First-principles data

When Sn2ZrGeS4Se4 (C2) is calculated with r²SCAN, the crystal density is 3.899 g cm⁻³, the avg. NN distance rNN is 2.378 angstrom, the a-axis length is 8.486 angstrom, the b-axis length is 10.02 angstrom, the lattice parameter c is 8.470 angstrom and the angle β between the conventional lattice vectors a and c is 91.65 deg. When GaB3N2As2 (Pmm2, #25) is calculated with rVV10, the crystal density is 3.957 g cm⁻³, the avg. NN distance rNN is 1.646 angstrom, the a-axis length is 3.184 angstrom, the b-axis length is 6.661 angstrom, the lattice parameter c is 5.540 angstrom and the mean distance between the As site and its first-shell neighbors is 1.989 angstrom. When CuBC (P-6m2, #187) is calculated with GGA-PBE, the crystal density is 5.580 g cm⁻³, the avg. NN distance rNN is 1.897 angstrom, the a-axis length is 2.731 angstrom, the lattice parameter c is 3.981 angstrom and the average nearest-neighbor distance at the 12-coordinate Cu site is 2.539 angstrom. When BaCaZr2O6 (Amm2) is calculated with r²SCAN, the crystal density is 5.220 g cm⁻³, the avg. NN distance rNN is 2.157 angstrom, the a-axis length is 8.293 angstrom, the b-axis length is 5.860 angstrom, the lattice parameter c is 5.968 angstrom and the average nearest-neighbor distance at the 6-coordinate Zr site is 2.092 angstrom. When VWN2 (P4/mmm, #123) is calculated with GGA-PBE, the crystal density is 11.28 g cm⁻³, the avg. NN distance rNN is 2.122 angstrom, the a-axis length is 3.019 angstrom, the lattice parameter c is 4.244 angstrom and the average nearest-neighbor distance at the 6-coordinate V site is 2.131 angstrom. We ran GGA-PBEsol on CsBi2 (Fd-3m, #227) and found that its crystal density is 8.172 g cm⁻³, its avg. NN distance rNN is 3.604 angstrom, its a-axis length is 9.639 angstrom and its average nearest-neighbor distance at the 16-coordinate Cs site is 4.040 angstrom. Experimentally, it has a = 9.746 Å (C15). When B20 RuGe (P2_13, #198) is calculated with LDA, the crystal density is 10.41 g cm⁻³, the avg. NN distance rNN is 2.435 angstrom, the a-axis length is 4.804 angstrom and the average nearest-neighbor distance at the 13-coordinate Ge site is 2.768 angstrom. Experimentally, it has a = 4.846 Å (FeSi type, x-ray diffraction). When SiSn (Cm, #8) is calculated with GGA-PBE, the crystal density is 4.385 g cm⁻³, the avg. NN distance rNN is 2.545 angstrom, the a-axis length is 22.27 angstrom, the b-axis length is 4.254 angstrom, the lattice parameter c is 7.470 angstrom and the angle β between the conventional lattice vectors a and c is 109.5 deg. We ran GGA-PBE on SrPbZr2O6 (Pmm2, #25) and found that its crystal density is 6.420 g cm⁻³, its avg. NN distance rNN is 2.162 angstrom, its a-axis length is 4.158 angstrom, its b-axis length is 8.349 angstrom, its lattice parameter c is 4.272 angstrom and its average nearest-neighbor distance at the 12-coordinate Sr site is 2.951 angstrom. When Ga4Al2P3Sb3 (Pmm2, #25) is calculated with GGA-PBE, the crystal density is 4.361 g cm⁻³, the avg. NN distance rNN is 2.491 angstrom, the a-axis length is 4.137 angstrom, the b-axis length is 4.140 angstrom and the lattice parameter c is 17.59 angstrom. We ran PBE+D3(BJ) on Al4Se3S (P3m1, #156) and found that its crystal density is 3.295 g cm⁻³, its avg. NN distance rNN is 2.420 angstrom, its a-axis length is 3.688 angstrom, its lattice parameter c is 16.13 angstrom and its average nearest-neighbor distance at the 4-coordinate Al site is 2.456 angstrom. When Hg2BeS2Se (I-4m2, #119) is calculated with GGA-PBEsol, the crystal density is 6.924 g cm⁻³, the avg. NN distance rNN is 2.376 angstrom, the a-axis length is 3.875 angstrom, the lattice parameter c is 17.67 angstrom and the average nearest-neighbor distance at the 4-coordinate Be site is 2.189 angstrom. We ran GGA-PBE on CdMgSTe (R3m, #160) and found that its crystal density is 4.170 g cm⁻³, its avg. NN distance rNN is 2.626 angstrom, its a-axis length is 4.354 angstrom, its lattice parameter c is 21.57 angstrom and its average nearest-neighbor distance at the 4-coordinate Mg site is 2.643 angstrom. We ran GGA-PBE on Ni3CdGe4Se8 (Pm) and found that its crystal density is 5.339 g cm⁻³, its avg. NN distance rNN is 2.410 angstrom, its a-axis length is 9.430 angstrom, its b-axis length is 3.864 angstrom, its lattice parameter c is 10.41 angstrom and its angle β between the conventional lattice vectors a and c is 97.02 deg. We ran GGA-PBE on TlCuZrS3 (Cmcm) and found that its crystal density is 5.725 g cm⁻³, its avg. NN distance rNN is 2.511 angstrom, its a-axis length is 3.740 angstrom, its b-axis length is 14.41 angstrom, its lattice parameter c is 9.805 angstrom and its average nearest-neighbor distance at the 13-coordinate Tl site is 3.503 angstrom. When it is measured, a = 3.726, b = 13.987, c = 9.783 Å (single crystal, single-crystal X-ray diffraction, on the paper's own axes). When Sc3GaO6 (R3, #146) is calculated with GGA-PBE, the crystal density is 4.367 g cm⁻³, the avg. NN distance rNN is 2.024 angstrom, the a-axis length is 5.287 angstrom, the lattice parameter c is 14.16 angstrom and the average nearest-neighbor distance at the 6-coordinate Sc site is 2.137 angstrom. When HfGeSi2O8 (P2221) is calculated with r²SCAN, the crystal density is 5.833 g cm⁻³, the avg. NN distance rNN is 1.807 angstrom, the a-axis length is 5.162 angstrom, the b-axis length is 9.308 angstrom and the lattice parameter c is 5.158 angstrom. We ran GGA-PBEsol on In2Ga3As2Sb3 (Cm, #8) and found that its crystal density is 5.598 g cm⁻³, its avg. NN distance rNN is 2.582 angstrom, its a-axis length is 14.21 angstrom, its b-axis length is 4.307 angstrom, its lattice parameter c is 10.60 angstrom and its angle β between the conventional lattice vectors a and c is 119.2 deg. We ran GGA-PBEsol on cerium monophosphide (Fm-3m, #225) and found that its crystal density is 6.100 g cm⁻³, its avg. NN distance rNN is 2.856 angstrom, its a-axis length is 5.711 angstrom and its average nearest-neighbor distance at the 6-coordinate P site is 2.856 angstrom. In experiments on CeP (Fm-3m), the density is 5.56 g/cm³ (X-ray) and a = 5.9 Å (rock-salt). When TaW2SiGe5 (Cm, #8) is calculated with GGA-PBEsol, the crystal density is 11.60 g cm⁻³, the avg. NN distance rNN is 2.671 angstrom, the a-axis length is 12.44 angstrom, the b-axis length is 4.674 angstrom, the lattice parameter c is 4.724 angstrom and the angle β between the conventional lattice vectors a and c is 101.6 deg. When InGaPAs (R3m) is calculated with GGA-PBE, the crystal density is 4.806 g cm⁻³, the avg. NN distance rNN is 2.461 angstrom, the a-axis length is 4.140 angstrom, the lattice parameter c is 20.28 angstrom and the average nearest-neighbor distance at the 4-coordinate As site is 2.559 angstrom. We ran GGA-PBEsol on Sc4GaN5 (R-3m, #166) and found that its crystal density is 4.899 g cm⁻³, its avg. NN distance rNN is 2.206 angstrom, its a-axis length is 3.143 angstrom, its lattice parameter c is 38.00 angstrom and its average nearest-neighbor distance at the 6-coordinate Ga site is 2.163 angstrom. When platinum disulphide (P-3m1, #164) is calculated with PBE+D3(BJ), the crystal density is 8.311 g cm⁻³, the avg. NN distance rNN is 2.395 angstrom, the a-axis length is 3.584 angstrom, the lattice parameter c is 4.656 angstrom and the average nearest-neighbor distance at the 3-coordinate S site is 2.395 angstrom. Experiment gives it a density of 7.66 g/cm³ (hexagonal, powder) and a = 3.55, c = 5.03 Å (CdI2 type (C6)). We ran GGA-PBE on PtNi (R-3m) and found that its crystal density is 15.53 g cm⁻³, its avg. NN distance rNN is 2.641 angstrom, its a-axis length is 2.715 angstrom, its lattice parameter c is 12.75 angstrom and its average nearest-neighbor distance at the 12-coordinate Ni site is 2.678 angstrom.